HSE06 hybrid DFT gives tetragonal NbLuO4 (I41/amd) a computed band gap Eg of 5.59 eV.
r2SCAN meta-GGA predicts that tetragonal AgInSi2O6 (I-42m) has a computed band gap Eg of 0.71 eV.
HSE06 hybrid DFT predicts that CdIn2S4 (Fd-3m) has a computed band gap Eg of 2.36 eV. Experimentally, it has a band gap of 2.3 eV (spinel).
WC predicts that alpha-Zr has a computed band gap Eg of 0.00 eV. Experiment gives Zr (P63/mmc) a band gap of 0 eV (a metal, no gap).
HSE06@PBE gives Al4PAs2Sb (Pmm2) (+0.5% uniaxial strain along [001]) a computed band gap Eg of 1.54 eV.
DFT (PBE) predicts that vacancy-ordered double perovskite Rb2PtBr6 (Fm-3m) (on the lattice of K2PtBr6) has a computed band gap Eg of 1.15 eV.
HSE03 predicts that YInGa2O6 (R3) has a computed band gap Eg of 3.51 eV.
HSE06@PBE predicts that rhombohedral BiLiO2 (R-3m) has a computed band gap Eg of 2.15 eV.
WC predicts that A15 GaV3 (spin-restricted) has a computed band gap Eg of 0.00 eV. In the lab, GaV3 (β, Cr3Si type, Pm-3n) shows a band gap of 0 eV (a metal, no gap).
PBE0 predicts that AlSb (F-43m) has a computed band gap Eg of 2.48 eV. Measurements on it find a band gap of 1.6 eV.
rSCAN gives hexagonal Ti2PSn (P63/mmc) a computed band gap Eg of 0.00 eV.
rVV10 predicts that orthorhombic SnSi2C3 (Imm2) has a computed band gap Eg of 1.23 eV.
DFT (PBEsol) predicts that tetragonal Ni6Ca2P5 (I4/mmm) (ε_[001] = +1.5%, uniaxial) has a computed band gap Eg of 0.00 eV.
DFT (PBE) predicts that tetragonal Zr2Pb3O7 (I4/mmm) (at 6 GPa) has a computed band gap Eg of 2.01 eV.
r2SCAN meta-GGA predicts that Sr2ZrGeO6 (Fm-3m) (on the lattice of Sr2ZrSnO6) has a computed band gap Eg of 3.95 eV.
DFT-LDA predicts that orthorhombic GaAuIn2P4 (Pmm2) (ε_biax = +1.2% in the (100) plane) has a computed band gap Eg of 0.00 eV.
GW (G₀W₀@PBE) gives rhombohedral InScN2 (R-3m) (ε_[1-100] = +2.4%, uniaxial) a computed band gap Eg of 2.49 eV.
DFT (PBE) gives rhombohedral GaAlYLaO6 (R3) ((0001)-plane biaxial strain: +3%, cell clamped out of plane) a computed band gap Eg of 3.69 eV.
HSE06 hybrid DFT gives a freestanding sheet of SnSe2 a computed band gap Eg of 1.45 eV.
HSEsol predicts that TiSiC2 (R3m) (+2% biaxial strain in the (0001) plane, other dimensions held) has a computed band gap Eg of 2.05 eV.
B3LYP gives cubic HfSiO4 (F-43m) a computed band gap Eg of 6.61 eV. When HfSiO4 (amorphous) is measured, the band gap is 6.0 eV.
GW (G₀W₀@LDA) predicts that LiI (Fm-3m) has a computed band gap Eg of 5.94 eV. Experimentally, it has a band gap of 6.1 eV (rock salt, mostly low-temperature values).
PBE0@PBE predicts that tetragonal ZrHf3O8 (P-42m) (ε_biax = +0.5% in the (001) plane) has a computed band gap Eg of 7.05 eV.
rSCAN predicts that NbHf2MoC4 (Cmm2) has a computed band gap Eg of 0.00 eV.